First-principles data

Calculations on NbNi₄ in I4/m with MACE-MPA-0 (machine-learned potential) yield an average volume per atom of 12.2 A^3/atom.
With PET-OMAD-S (machine-learned potential), we obtain for Mg₂ZnO₃ in C2/m (-2% (010) biaxial strain) an average volume per atom of 9.2 A^3/atom.
With r²SCAN, we obtain for SrBaZr₂O₆ in P4/mmm (+0.75% axial strain in the [100] direction) an average volume per atom of 14.7 A^3/atom.
Calculations on Ba₂BiNbO₆ in Fm-3m with PBE yield an average volume per atom of 16.3 A^3/atom.
Calculations on GaB4N3P2 in R3m (+3% biaxial strain in the (0001) plane) with GFN1-xTB (tight binding) yield an average volume per atom of 10.1 A^3/atom.
With LDA, we obtain for ZrMoS₄ in P-6m2 an average volume per atom of 18.8 A^3/atom.
With PBEsol, we obtain for Cd₂Zn₂S₃Se in P3m1 (+1.5% (0001) biaxial strain) an average volume per atom of 23.1 A^3/atom.
Calculations on Sc₄Al₃N₇ in Immm (-1.2% (001) biaxial strain) with MACE-MPA-0 (machine-learned potential) yield an average volume per atom of 10.1 A^3/atom.
With rev-vdW-DF2, we obtain for CdGe3Cu2O6 in P4mm an average volume per atom of 13.7 A^3/atom.
With PBE+U, we obtain for Mn₂CoNb₂O₈ in C2/c an average volume per atom of 12.0 A^3/atom.
Calculations on NaFeGeO₄ in P2₁3 with PBE+U yield an average volume per atom of 16.9 A^3/atom.
Calculations on LiAg2Ge in Fm-3m with PBE yield an average volume per atom of 16.6 A^3/atom. When it is measured, the volume is 15.82 Å³/atom (diffraction).
Calculations on CdZn₅O₆ in Cm with PBE yield an average volume per atom of 13.1 A^3/atom.
Calculations on rocksalt tin telluride in Fm-3m with PBE yield an average volume per atom of 32.9 A^3/atom. As measured, SnTe (Fm-3m) has a volume of 31.45 Å³/atom (diffraction).
Calculations on AlSb (aluminum antimonide) in Cmcm (+3% axial strain in the [010] direction) with PET-OMat-S (machine-learned potential) yield an average volume per atom of 25.4 A^3/atom. As measured, unstrained AlSb (F-43m) has a volume of 28.86 Å³/atom (diffraction).
Calculations on FeCo₂Ni₃ in C2/m with MACE-MPA-0 (machine-learned potential) yield an average volume per atom of 11.1 A^3/atom.
Calculations on ZnS (zinc sulfide) in P6₃mc (+1% (0001) biaxial strain) with PET-OMat-S (machine-learned potential) yield an average volume per atom of 20.5 A^3/atom. In the lab, unstrained ZnS (16-layer polytype, P63mc) shows a volume of 19.78 Å³/atom (diffraction).
Calculations on HfSi2N4 in Pm with PBEsol yield an average volume per atom of 12.1 A^3/atom.
With PET-OMAD-S+D3(BJ) (machine-learned potential), we obtain for CaTiO3 in R-3 an average volume per atom of 11.6 A^3/atom. As measured, CaTiO3 (Pnma) has a volume of 11.17 Å³/atom (298 K, diffraction).
Calculations on NaCuH₂Te₂ in Pccm with WC yield an average volume per atom of 23.5 A^3/atom.
Calculations on WS₃ (tungsten trisulfide) in P6/mmm (at 2 GPa) with GFN1-xTB (tight binding) yield an average volume per atom of 27.0 A^3/atom.
Calculations on Sr₂HgB₂O₆ in R-3m (-2% (0001) biaxial strain) with PBE yield an average volume per atom of 13.2 A^3/atom.
With PBE, we obtain for Ga₄Al₄N₇As in Pm (+1.6% axial strain in the [100] direction) an average volume per atom of 12.6 A^3/atom.
Calculations on TiMo3S8 in P-6m2 with GFN1-xTB (tight binding) (remark: doubtful: it relaxed to a cell whose proportions differ from the given one's by over 8%) yield an average volume per atom of 17.8 A^3/atom.